Compound, Symmetry, System, experiment, Functional, Remark, Result
elemental bismuth (Bi), P4/nmm, -, "Bi (R-3m): volume = 34.99 Å³/atom (4 K, diffraction)", LDA, doubtful, volume 33 Å³ per atom
Hf4PtCd, C2/m, -, -, PBEsol, -, formation energy -0.4 eV per atom
ordered Ge0.5Si0.5O2, C2, under uniaxial strain of +4.5% in the [001] direction, -, PBEsol, -, computed smallest direct gap 4.419 eV
Hf3SiO8, Pmm2, -, -, LDA, -, density 9.322 g/cm³; mean distance to the nearest neighbour 1.890 Å; lattice constant a 3.400 Å; lattice constant b 6.934 Å; lattice constant c 5.225 Å; mean distance from the Si site to its 4 nearest neighbours 1.777 Å
CoMn2O3, Immm, under biaxial strain of -1.6% in the (001) plane, -, MACE-MPA-0 (machine-learned potential), -, volume 11 Å³ per atom
MoSTe, R3m, pressurized to 1 GPa, -, PBE, doubtful: the gap is so narrow that the bands may be inverted, electron effective mass 0.55 electron masses
yttrium orthotantalate (YTaO4), P21, applied [001]–[010] shear of +2.25%, -, PBE, -, electron effective mass 1.34 electron masses
hafnium(IV) telluride (HfTe2), P-3m1, -, -, r2SCAN+rVV10, without LO-TO splitting, highest zone-center phonon 181 cm⁻¹
Pt3Co3FeMn, P4mm, -, -, AM05, -, density of states within about 0.2 eV of the Fermi level 1.142 states/eV per atom; spin polarisation near the Fermi level -4.62 %; largest spin moment on one atom 2.874 μB
Mg2Y, Fd-3m, -, -, PBEsol, -, density of states within about 0.2 eV of the Fermi level 1.122 states/eV per atom
CsCl-type CsBr, Pm-3m, -, "a = 4.29 Å (CsCl type (B2), 298 K), density = 4.44 g/cm³ (Tl-activated scintillator)", PBEsol, -, lattice constant a 4.247 Å; density 4.614 g/cm³; mean distance to the nearest neighbour 3.678 Å; shortest distance from Br to its first shell of neighbours 3.678 Å; longest distance from Br to its first shell of neighbours 3.678 Å
ordered MgSn0.5Si0.5N2, C2, under biaxial strain of +2.4% in the (001) plane, -, PBE, -, computed band gap 1.8 eV
VLi8O6, R-3, under biaxial strain of +2.25% in the (0001) plane, -, r2SCAN, -, magnetic moment 0.1 μB per atom
Si2CGe, P3m1, -, -, PBEsol, -, volume 15 Å³ per atom
ordered Cd0.5Hg0.25Zn0.25S, P3m1, "P3m1-type order, 10% pairs of dissimilar atoms", -, PET-OMAD-S+D3(BJ) (machine-learned potential), -, volume 23 Å³ per atom
HgAc4LiGe2, R-3m, -, -, PBEsol, -, volume 29 Å³ per atom
Tb2Ni5Au2Cu3, Pmmm, -, -, PBE, -, lattice constant a 4.117 Å; lattice constant b 5.078 Å; lattice constant c 8.849 Å
barium ferroniobate (Ba2FeNbO6), Amm2, magnetic moments reversed on every other (001) plane, -, PBE, -, volume 14 Å³ per atom
ZrSiGe2O8, P-1, -, -, PBE, -, density 5.373 g/cm³; mean distance to the nearest neighbour 1.867 Å; lattice constant a 4.539 Å; lattice constant b 5.384 Å; lattice constant c 5.387 Å; mean distance from the Zr site to its 6 nearest neighbours 2.078 Å
bct elemental silicon, I4/mmm, -, "Si (Fd-3m): volume = 20.02 Å³/atom (300 K, diffraction)", PW91, -, volume 22 Å³ per atom
LiGdO2, I41/amd, -, -, PBE, -, largest spin moment on one atom 6.889 μB
VHfN2, P4/mmm, -, -, SevenNet-l3i5 (machine-learned potential), -, bulk modulus 286 GPa
Zn2MgO3, Cmc21, applied [010]–[100] shear of +3%, -, MACE-MPA-0 (machine-learned potential), -, energy relative to the unstrained cell 1.413 meV/atom; shear stress 1.224 GPa
HfSSe, C2/m, -, -, PBE+D3(BJ), -, volume 23 Å³ per atom
SnRe2WTe8, Pm, pressurized to 8 GPa, -, LDA, -, computed band gap 0.0 eV
MgTaNbO6, P-421m, +1.5% biaxial strain in the (100) plane, -, r2SCAN, -, computed smallest direct gap 2.853 eV
ordered In0.4Ga0.4Al0.2As, R3m, "R3m-type order, 29% pairs of dissimilar atoms", -, r2SCAN, -, volume 25 Å³ per atom
indium(II) sulfide (InS), -, "isolated sheet, both in-plane lattice constants changed by -0.5%", -, PBE, -, ionization energy 5.8 eV
ScGe2SbTe5, P3m1, pressurized to 0.5 GPa, -, rev-vdW-DF2, -, lattice constant a 4.200 Å; lattice constant c 16.97 Å; density 6.084 g/cm³; mean distance to the nearest neighbour 2.921 Å; shortest distance from Sb to its first shell of neighbours 2.966 Å; longest distance from Sb to its first shell of neighbours 3.260 Å
MoMg2N2I, P-6m2, -, -, revPBE, -, computed band gap 0.0 eV
Sb2Se2Te, R-3m, under biaxial strain of -1% in the (0001) plane, -, HSE06, -, computed band gap 0.4 eV
K3Cl2Br, I4/mmm, +3% uniaxial strain along [110], -, PET-OMAD-S (machine-learned potential), -, volume 33 Å³ per atom